compound  symmetry  theory  volume [Å³ per atom]  expt.
tetragonal NaPbBrF2  P4mm  r²SCAN  22.6  -
tetragonal CaRu4B4  P42/nmc  r²SCAN  11.6  -
monoclinic Sr2AgTcO6  P21/c  r²SCAN  13.8  -
tetragonal YRu2RhC  P4/mmm  r²SCAN  14.2  -
Ba4GeSi  R-3m  r²SCAN  42.8  -
CaTiO3  P4mm  r²SCAN  11.7  CaTiO3 (Pnma): volume = 11.17 Å³/atom (298 K, diffraction)
monoclinic C5H5AgO4  P21  r²SCAN+rVV10  9.8  -
burnsite (KCu7CdO2(SeO3)2Cl9)  -  r²SCAN+U  18.6  volume = 18.51 Å³/atom (diffraction)
Cs3Am2Cl8  P-1  r²SCAN+rVV10  35.0  -
trigonal BaNi6B4  P-3m1  r²SCAN  12.3  -
orthorhombic AgNiF3  Pnma  r²SCAN+U  12.2  -
MnPd10  C2/m  r²SCAN  14.9  -
monoclinic Mn3Ti3Te2O16  Cm  r²SCAN+U  12.1  -
C14H11O4Rb  C2/c  r²SCAN+rVV10  10.2  -
Ca3Mg7Sn4  C2/m  r²SCAN  25.8  -
monoclinic Y8IrPd2  C2/m  r²SCAN  26.2  -
triclinic WMo  P-1  r²SCAN  15.8  -
orthorhombic BaPtZn  Pnma  r²SCAN  25.5  -
monoclinic Nd2CoPtO6  P21/c  r²SCAN+U  12.3  -
rhombohedral lithium hexafluorotantalate  R-3  r²SCAN  13.3  -
infinite-layer SrFeO2  -  r²SCAN+U  13.9  volume = 13.84 Å³/atom (diffraction)
rhombohedral ZnInP  R-3m  r²SCAN  20.9  -
orthorhombic CuMg3O4  Cmmm  r²SCAN+U  9.4  -
trigonal VMnFe  P3m1  r²SCAN  12.5  -